Simulation summary

We ran PBE+U on K$_2$NiGe$_2$O$_6$ (C222$_1$) and found that its formation energy per atom is -1.96 eV atom⁻¹.
We ran GGA-PBEsol on EuCd (R-3m) and found that its mass per unit volume is 7.370 g/cm^3, its mean nearest-neighbour distance is 3.313 Å, its lattice parameter a is 3.678 Å, its lattice parameter c is 15.26 Å and its average distance from the Eu site to its 6 nearest neighbors is 3.313 Å.
When LiTiCo$_6$C$_2$ (P4/mmm) is calculated with MACE-MPA-0 (machine-learned potential), the second-order elastic constant C$_{44}$ is 49.18 GPa.
We ran HSE06@PBE on CdSnGe$_2$O$_7$ (C2) (uniaxial [100] strain of +1%) and found that its computed energy band gap is 3.61 eV.
When MnCoSeTe (P3m1) (ε = +1.5% along [0001], all other strain components zero) is calculated with GGA-PBEsol, the net magnetization is 0.78 Bohr magnetons per atom.
When AlSiGeTaO$_8$ (I$\bar{4}$m2) is calculated with DFT-LDA, the formation energy per atom is -2.80 eV atom⁻¹.
When Cd3MnAs2I2 (P3m1) (+2% uniaxial strain along [1-100], other dimensions held) is calculated with GGA-PBE (remark: doubtful), the mean density of states in a window of roughly ±0.2 eV centred on E$_F$ is 0.056 states/eV per atom and the spin polarization near the Fermi level is -30.58 %.
When ordered Ga$_{0.75}$Al$_{0.25}$Sb$_{0.25}$As$_{0.75}$ (Pm) is calculated with GFN1-xTB (tight binding), the bulk modulus is 58 GPa.
When Ba$_2$ZrPbO$_6$ (Fm$\bar{3}$m) (constrained to the Ba$_2$ZrTiO$_6$ lattice) is calculated with PW91, the computed minimum vertical band gap is 3.113 eV.
When MoTe$_4$Br (P$\bar{1}$) (4 GPa) is calculated with r2SCAN+D3(BJ), the longest center-to-vertex distance in the Br coordination polyhedron is 3.073 Å and the relative volume variation is -11.16 %.
When cinnabar HgTe is calculated with LDA+SOC, the arithmetic mean of the Voigt and Reuss shear moduli is 17.78 GPa, the Young's modulus (Voigt–Reuss–Hill average) is 46.15 GPa, the second-order elastic constant C$_{11}$ is 56.88 GPa, the second-order elastic constant C$_{12}$ is 20.34 GPa, the second-order elastic constant C$_{13}$ is 31.54 GPa and the second-order elastic constant C$_{33}$ is 66.02 GPa. Experimentally, HgTe (F-43m) has a shear modulus of 14.6 GPa (290 K, Hill average from single-crystal stiffnesses) and a Young's modulus of 39.4 GPa (290 K, Hill average from single-crystal stiffnesses).
When MoTiIn₂O₆ (P4/mmm) is calculated with GGA-PBE, the mass per unit volume is 6.241 g/cm^3, the mean nearest-neighbour distance is 2.114 Å, the lattice parameter a is 3.958 Å, the lattice parameter c is 7.972 Å and the average distance from the In site to its 4 nearest neighbors is 2.697 Å.
We ran MACE-MPA-0+D3(BJ) (machine-learned potential) on K$_2$MnS$_2$ (Ibam) (uniaxial [100] strain of +0.8%) and found that its atomic volume is 26.8 A^3/atom. Experiment gives unstrained K2MnS2 (Ibam) a volume of 27.06 Å³/atom (diffraction).
We ran GGA-PBE on SiC (Imm2) and found that its atomic volume is 10.8 A^3/atom. Measurements on SiC (51-layer polytype, R3m) find a volume of 10.34 Å³/atom (diffraction).
When Na$_2$TaAsO$_6$ (R$\bar{3}$) is calculated with MACE-MPA-0 (machine-learned potential) (remark: without LO-TO splitting), the highest Γ-point phonon frequency is 849 1/cm.
When HfZr2NbSe8 (Pmm2) is calculated with GGA-PBE, the atomic volume is 23.7 A^3/atom.
When Ni2P2S3Se3 (R3) is calculated with rev-vdW-DF2, the formation energy per atom is -0.23 eV atom⁻¹.
We ran GGA-PBE on Ta$_2$HfNbCo$_6$Al$_2$ (P3m1) and found that its formation energy per atom is -0.36 eV atom⁻¹.
We ran PET-MAD-S 1.6 (machine-learned potential) on ordered Cd$_2$Sn$_{0.5}$Si$_{0.5}$O$_4$ (I$\bar{4}$) and found that its atomic volume is 14.7 A^3/atom.
When CoCu$_2$ (P$\bar{3}$m1) is calculated with PET-OMat-S (machine-learned potential), the arithmetic mean of the Voigt and Reuss shear moduli is 62.06 GPa, the Young's modulus (Voigt–Reuss–Hill average) is 164.5 GPa, the second-order elastic constant C$_{11}$ is 273.4 GPa, the second-order elastic constant C$_{12}$ is 123.1 GPa, the second-order elastic constant C$_{13}$ is 86.18 GPa and the second-order elastic constant C$_{33}$ is 274.1 GPa.
When CdGeNBi (P3m1) is calculated with PET-OMat-S (machine-learned potential), the second-order elastic constant C$_{44}$ is 4.14 GPa and the Voigt-Reuss-Hill Poisson ratio ν$_{VRH}$ is 0.384.
When Pd$_3$Co$_3$Si$_2$Ge (Pm) (+2.25% shear deformation between [001] and [010]) is calculated with optB88-vdW, the mean density of states in a window of roughly ±0.2 eV centred on E$_F$ is 0.801 states/eV per atom, the spin polarization near the Fermi level is -42.13 % and the largest local magnetic moment (spin contribution) is 0.959 Bohr magnetons.
When Cs6OI4 (R-3c) is calculated with GGA-PBEsol, the computed energy band gap is 2.13 eV.
When VCrSe$_2$ (C2/m) (uniaxial [010] strain of +1.2%) is calculated with GGA-PBE, the mean density of states in a window of roughly ±0.4 eV centred on E$_F$ is 0.617 states/eV per atom, the largest local magnetic moment (spin contribution) is 3.418 Bohr magnetons, the strain energy per atom is 0.581 meV per atom and the uniaxial stress σ (positive in tension) is 1.059 GPa.
We ran DFT-LDA on rock-salt AlP (Fm-3m) and found that its atomic volume is 15.7 A^3/atom.
When Ti$_2$ZrSnO$_8$ (I$\bar{4}$) (uniaxial [001] strain of -2.4%) is calculated with rigid-ion Morse (force field), the strain energy per atom is 4.126 meV per atom and the uniaxial stress σ (positive in tension) is -5.269 GPa.
When Gd$_3$Y$_3$Fe$_{23}$ (R3m) is calculated with PBE+U, the net magnetization is 0.95 Bohr magnetons per atom. In the lab, Gd3Y3Fe23 (Th6Mn23 type, Fm-3m) shows a saturation moment per atom of 0.876 μB (powder, 4.2 K, Faraday magnetometry).
When Sr$_3$Zr$_2$HfO$_9$ (P$\bar{3}$m1) is calculated with PW91, the electron effective mass is 0.50 mₑ.
When fluorite-type SrCl2 (Fm-3m) is calculated with r2SCAN+D3(BJ), the energy difference ΔE with respect to the Pnnm phase is -62.04 meV per atom.
When Ta$_5$MoC$_6$ (Cmmm) is calculated with GGA-PBE, the mean density of states in a window of roughly ±0.4 eV centred on E$_F$ is 0.369 states/eV per atom.
When Cd (R$\bar{3}$m) is calculated with PBEsol+D3(BJ), the mean density of states in a window of roughly ±0.2 eV centred on E$_F$ is 0.330 states/eV per atom and the average electron speed at the Fermi level is 13.90 10⁵ m/s.
When AlVO$_4$ (Cmmm) (constrained to the GaVO$_4$ lattice) is calculated with rSCAN, the computed minimum vertical band gap is 0.522 eV.